Simulation summary

monoclinic Al₂Mo₃O₁₂ by HSEsol => volume 15.0 Å³ per atom
Ca₂InNbO₆ (P2₁/c, no. 14) by BLYP => volume 13.2 Å³ per atom [expt.: volume 12.52 Å³/atom (diffraction)]
A15 Zr₃Au by GGA-PBE => volume 21.0 Å³ per atom [expt.: volume 20.64 Å³/atom (diffraction)]
PdPb₂ (I4/mcm, no. 140) by HSE => volume 23.5 Å³ per atom [expt.: volume 22.95 Å³/atom (diffraction)]
Be₃Al₂Si₆O₁₈ (P6/mcc, no. 192) by HSE06+D3 => volume 11.5 Å³ per atom [expt.: volume 11.63 Å³/atom (diffraction)]
NiAs-type MnAs by MACE-MPA-0 (a learned potential that was trained on PBE), at its own relaxed structure and not DFT's => volume 16.5 Å³ per atom [expt.: MnAs (Pnma): volume 16.73 Å³/atom (diffraction)]
zabuyelite (Li₂CO₃) (C2/c, no. 15) by PET-OMat (a learned potential that was trained on PBE), at its own relaxed structure and not DFT's => volume 10.1 Å³ per atom [expt.: volume 9.73 Å³/atom (diffraction)]
marcasite-type RuAs₂ (Pnnm, no. 58) by GGA-PBEsol => volume 16.5 Å³ per atom [expt.: volume 16.61 Å³/atom (diffraction)]
KCN (Pmmn, no. 59) by AM05 => volume 23.4 Å³ per atom
olivine LiFePO₄ by GGA-PBEsol => volume 10.2 Å³ per atom [expt.: volume 10.39 Å³/atom (293 K, diffraction)]
monoclinic Ag₃VO₄ by PBE+D3 => volume 14.4 Å³ per atom [expt.: volume 14.58 Å³/atom (100 K, diffraction)]
BaB₆ (Pm3̄m, no. 221) by HSE => volume 11.0 Å³ per atom [expt.: volume 11.11 Å³/atom (diffraction)]
cubic Laves phase HfMo₂ by r²SCAN => volume 17.9 Å³ per atom [expt.: volume 17.97 Å³/atom (diffraction)]
Ba₂HgS₅ (Pnma, no. 62) by RPBE => volume 30.5 Å³ per atom [expt.: volume 27.67 Å³/atom (293 K, diffraction)]
NH₄Cl (P4̄3m, no. 215) by HSEsol => volume 9.1 Å³ per atom
BaNd₂Ti₃O₁₀ (P2₁/m, no. 11) by GGA-PBE => volume 13.4 Å³ per atom [expt.: volume 12.99 Å³/atom (diffraction)]
Tl2S (R3) by r2SCAN+D3 => volume 29.3 Å³ per atom [expt.: volume 28.91 Å³/atom (diffraction)]
antifluorite Mg₂Ge (Fm3̄m, no. 225) by B3LYP => volume 21.9 Å³ per atom
tetragonal KN3 (I4/mcm) by BLYP => volume 18.1 Å³ per atom [expt.: volume 16.62 Å³/atom (diffraction)]
Th₂Se₅ (Pbcn, no. 60) by LAK => volume 25.8 Å³ per atom [expt.: volume 24.07 Å³/atom (diffraction)]
gamma-Si₃N₄ by optB88-vdW => volume 8.4 Å³ per atom [expt.: Si3N4 (P63/m): volume 10.39 Å³/atom (200 K, diffraction)]
Heusler Pd₂HfIn by revPBE+D3 => volume 17.1 Å³ per atom
α-BiB₃O₆ by r2SCAN, at 300 K with vibrations => volume 11.6 Å³ per atom [expt.: volume 11.13 Å³/atom (diffraction)]
cubic spinel Ge₃N₄ by HSE06+D3 => volume 9.6 Å³ per atom